compound & space group & system & functional & remark & result & experimental value \\
\hline
CsOsF₆ (caesium hexafluoroosmate(V)) & R3̄m & - & HSE12s & - & highest spin moment of any atom 1.772 Bohr magnetons & - \\
MnTe & Cmc21 & - & PBEsol+U & - & highest spin moment of any atom 4.447 Bohr magnetons & MnTe (NiAs type, P63/mmc): ordered moment 5 μB (for Mn) \\
rhombohedral bismuth iron oxide & - & ε = -1.5% along [0001], all other strain components zero & DFT-PBEsol & - & highest spin moment of any atom 3.498 Bohr magnetons; energy difference ΔE with respect to the unstrained lattice 1.240 meV/atom; σ (uniaxial, tension positive) -2.218 GPa & unstrained BiFeO3 (rhombohedrally distorted perovskite, R3c): ordered moment 4.11 μB (single crystal, for Fe) \\
Rb2VF4 & I4/mmm & - & WC & - & highest spin moment of any atom 2.670 Bohr magnetons & - \\
BaSrCrTaO6 & F-43m & at 2 GPa & DFT-r2SCAN & not the ground state & highest spin moment of any atom 2.511 Bohr magnetons & - \\
BaMnWO₆ & P312 & [112̄0] axis strained uniaxially by +2% & HSEsol & - & highest spin moment of any atom 2.954 Bohr magnetons & - \\
MnAl₂Te₄ & I4̄2m & sheared by +2.25% between the [001] and [110] axes & HISS & - & highest spin moment of any atom 4.671 Bohr magnetons; energy difference ΔE with respect to the unstrained lattice 0.940 meV/atom; shear stress σs 0.420 GPa & - \\
FeO (iron monoxide) & Cmc2₁ & in the unit cell of CoO & HSEsol & - & highest spin moment of any atom 3.541 Bohr magnetons & FeO (Fm-3m): ordered moment 4.03 μB (for Fe, for the composition Fe₀.₉₉O, at 8 K, by neutron diffraction, on a powder) \\